1. FeInLa2O6 in R-3, no. 148: LDA+U (remark: not the ground state) largest spin moment on one atom 4.238 μB
2. SnMnF6 in R-3, no. 148: DFT (r2SCAN) (remark: not the ground state) largest spin moment on one atom 4.432 μB
3. ilmenite-type TiNiO3, uniaxially strained by -1% along [0001]: hybrid DFT (HSE06) (remark: not the ground state) largest spin moment on one atom 1.738 μB, energy relative to the unstrained cell 0.750 meV/atom, uniaxial stress, positive in tension -2.388 GPa; vs observed: unstrained TiNiO3 (trigonal, R-3): ordered moment = 2.2 μB (for Ni, 4.2 K)
4. Al2MoNaF6 in Fm-3m, no. 225: DFT (PBEsol) largest spin moment on one atom 1.856 μB
5. CuSrLiClF5 in P1, no. 1: HISS largest spin moment on one atom 1.266 μB, energy of mixing from LiSrCuF6 and LiSrCuCl6 in the P312 structure 11.16 meV/atom
6. InGeCrF6 in P3, no. 143, uniaxially strained by -0.75% along [11-20]: r²SCAN+rVV10 largest spin moment on one atom 2.513 μB
7. NiPSe3 in C2/m, +3.6% biaxial strain in the (001) plane, other dimensions held: hybrid DFT (HSE06) (remark: not the ground state) largest spin moment on one atom 1.529 μB
8. VRbCl3 in P63/mmc, no. 194: DFT (PBEsol) (remark: not the ground state) largest spin moment on one atom 2.007 μB; vs observed: ordered moment = 2.31 μB (for V, extrapolated to 0 K, by neutron scattering)
9. RuLaBa2O6 in R-3, no. 148, uniaxially strained by +1% along [0001]: B1WC (remark: not the ground state) largest spin moment on one atom 2.103 μB; vs observed: unstrained RuLaBa2O6 (P-1): ordered moment = 1.96 μB (powder, for Ru, neutron diffraction)
10. Rb2VCl3F in Immm: hybrid DFT (HSE06) (remark: not the ground state) largest spin moment on one atom 2.437 μB
11. BaFeTeO6 in P312: PBEsol+SOC largest spin moment on one atom 1.762 μB, largest orbital moment on one atom, in size 0.003 μB
12. RuSrTeO6 in P312, no. 149, at a pressure of 5 GPa: DFT (PBEsol) largest spin moment on one atom 1.219 μB
13. chalcopyrite AgFeSe2 in I-42d: DFT-LDA largest spin moment on one atom 2.668 μB
14. YCrF6 in R-3: PBEsol+SOC largest spin moment on one atom 2.782 μB, largest orbital moment on one atom, in size 0.040 μB
15. GdSiO in C2/m, -1% uniaxial strain along [11-20]: r²SCANh largest spin moment on one atom 6.935 μB, energy relative to the unstrained cell 0.973 meV/atom, uniaxial stress, positive in tension -1.752 GPa
16. ULi3O4 in I4/mmm, no. 139, uniaxially strained by +2% along [100]: OFR2 largest spin moment on one atom 1.050 μB, energy relative to the unstrained cell 2.272 meV/atom, uniaxial stress, positive in tension 4.164 GPa
17. VCoO3 in Cmcm, no. 63: hybrid DFT (HSE06) largest spin moment on one atom 2.639 μB
18. CaMo2O4 in I41/amd, +3.6% uniaxial strain along [100]: LAK largest spin moment on one atom 2.259 μB
19. HgMn4STe4 in R3m, no. 160: HSE12 (remark: not the ground state) largest spin moment on one atom 4.726 μB
20. ZnVBaF6 in P312, no. 149: TASK largest spin moment on one atom 2.801 μB
21. ordered VI1.25Br0.75 in Cm, no. 8: DD-r²SCANH (remark: not the ground state) largest spin moment on one atom 2.758 μB
22. AlMnF5 in Immm, no. 71, (100)-plane biaxial strain: +0.8%: hybrid DFT (HSE06) largest spin moment on one atom 4.424 μB, energy relative to the unstrained cell 1.117 meV/atom, mean in-plane stress, positive in tension 1.790 GPa; vs observed: unstrained AlMnF5 (phase not stated): ordered moment = 4.05 μB (for Mn, 1.2 K)
23. InVSbF6 in P3, no. 143, ε_biax = +2% in the (0001) plane, all other strains zero: PBEsol+U+SOC largest spin moment on one atom 2.723 μB, largest orbital moment on one atom, in size 0.052 μB
24. Zn2CuMgO4 in Pmm2, no. 25: rVV10+SOC largest spin moment on one atom 0.587 μB, largest orbital moment on one atom, in size 0.093 μB